{"compound": "ordered GaP0.5Sb0.5", "space_group": "I-42d, tetragonal", "system": "(110) surface, slab thickness = 4.1 Å", "method": "HISS", "calculated band gap E_g [eV]": 2.3}
{"compound": "CuRhScSi2", "space_group": "I-4m2, tetragonal", "system": "(100) surface, slab thickness = 3.8 Å", "method": "HISS", "calculated band gap E_g [eV]": 0.0}
{"compound": "AlBiCsH", "space_group": "P3m1, trigonal", "method": "GW (G0W0@HSE06)", "calculated band gap E_g [eV]": 1.5}
{"compound": "KRhSe2", "space_group": "R-3m", "method": "r2SCAN", "calculated band gap E_g [eV]": 1.0}
{"compound": "AgAuSn", "space_group": "F-43m", "system": "(110) surface, 11.3 Å film", "method": "HSE06", "calculated band gap E_g [eV]": 0.0}
{"compound": "AgCl5K4", "space_group": "I4, tetragonal", "method": "HLE16", "calculated band gap E_g [eV]": 5.6}
{"compound": "ordered Zr0.5Ti0.5B2", "space_group": "P6/mmm, hexagonal", "system": "(11-20) surface, slab thickness = 9.3 Å", "method": "HSE06", "calculated band gap E_g [eV]": 0.0}
{"compound": "Ir3Sn2Ti2", "space_group": "R3m, rhombohedral", "system": "(11-20) surface, slab thickness = 6.6 Å", "method": "HSE06", "calculated band gap E_g [eV]": 0.0}
{"compound": "Sb3Te2", "space_group": "R-3m, rhombohedral", "method": "r2SCAN", "calculated band gap E_g [eV]": 0.0}
{"compound": "AlB2", "space_group": "P6/mmm, hexagonal", "system": "(10-11) surface, slab thickness = 6.1 Å", "method": "HSE06", "calculated band gap E_g [eV]": 0.0}
{"compound": "AuSn", "space_group": "Pm-3m, cubic", "system": "(110) surface, slab thickness = 9.9 Å", "method": "MS0", "calculated band gap E_g [eV]": 0.0, "experiment": "bulk AuSn (B8_1, P63/mmc): band gap = 0 eV (a metal, no gap)"}
{"compound": "AlTaTiW", "space_group": "F-43m, cubic", "method": "r2SCAN+SOC", "calculated band gap E_g [eV]": 0.0}
{"compound": "B2Ti2W", "space_group": "P4/mbm, tetragonal", "system": "(100) surface, slab thickness = 6.0 Å", "method": "HSE06", "calculated band gap E_g [eV]": 0.0}
{"compound": "IrNi5Zn4", "space_group": "P4/mmm, tetragonal", "method": "HSE06", "calculated band gap E_g [eV]": 0.0}
{"compound": "ScMnGe", "space_group": "P4/nmm", "system": "(001) surface, 6.7 Å film", "method": "PBEsol+DMFT", "calculated band gap E_g [eV]": 0.0}
{"compound": "ErO2Rb", "space_group": "R-3m, rhombohedral", "method": "HISS", "calculated band gap E_g [eV]": 5.7}
{"compound": "Cu2Ga2MgSr", "space_group": "P-3m1, trigonal", "system": "(11-20) surface, slab thickness = 4.3 Å", "method": "PBEsol", "calculated band gap E_g [eV]": 0.0}
{"compound": "RbSrCl2Br", "space_group": "P4/mbm", "system": "(100) surface, 3.8 Å film", "method": "sX-LDA", "calculated band gap E_g [eV]": 4.8}
{"compound": "CrN5Ti4", "space_group": "I4/mmm, tetragonal", "system": "(110) surface, slab thickness = 8.4 Å", "method": "HISS", "remark": "not the ground state", "calculated band gap E_g [eV]": 0.0}
{"compound": "GdSi", "space_group": "Pnma, orthorhombic", "method": "r2SCAN", "calculated band gap E_g [eV]": 0.0}
{"compound": "Ag2GaInTe4", "space_group": "I-42m, tetragonal", "system": "(100) surface, slab thickness = 12.5 Å", "method": "HISS", "calculated band gap E_g [eV]": 1.5, "experiment": "AgGa0.5In0.5Te2 (alloy, I-42d): band gap = 1.14 eV (film, optical absorption)"}
{"compound": "Mo4S5Se2Te", "space_group": "Pm, monoclinic", "system": "sheet, 3L", "method": "HSE06+D3", "calculated band gap E_g [eV]": 1.1}
{"compound": "Ni2AuCu", "space_group": "P4mm", "system": "(110) surface, 3.8 Å film", "method": "r2SCAN", "calculated band gap E_g [eV]": 0.0}
{"compound": "AsB2P", "space_group": "P-4m2, tetragonal", "method": "HSE06", "calculated band gap E_g [eV]": 1.8}
{"compound": "AuCoF6", "space_group": "P-1, triclinic", "system": "sheet, 3L", "method": "HSE12", "calculated band gap E_g [eV]": 3.2}
{"compound": "CHf5N4", "space_group": "C2/m, monoclinic", "system": "(110) surface, slab thickness = 12.1 Å", "method": "HSE06", "calculated band gap E_g [eV]": 0.0}
{"compound": "SrZnOTe", "space_group": "Cmc21", "method": "HISS", "calculated band gap E_g [eV]": 3.2}
{"compound": "F2Ra2Te", "space_group": "I4/mmm, tetragonal", "system": "(101) surface, slab thickness = 8.5 Å", "method": "HLE16", "calculated band gap E_g [eV]": 2.0}
{"compound": "Zn2Ge3O8", "space_group": "C2/m", "system": "(100) surface, 14.4 Å film", "method": "r2SCAN", "calculated band gap E_g [eV]": 3.2}
{"compound": "Pd2SrY", "space_group": "Pm, monoclinic", "method": "r2SCAN", "calculated band gap E_g [eV]": 0.0}
{"compound": "Ag4AuSn", "system": "(010) film, ca. 9 Å thick, in the ordered crystal's own setting", "method": "HSEsol", "calculated band gap E_g [eV]": 0.0}
{"compound": "Ba6PdSr2", "space_group": "Fm-3m, cubic", "system": "(111) surface, slab thickness = 14.4 Å", "method": "HSE06", "calculated band gap E_g [eV]": 0.0}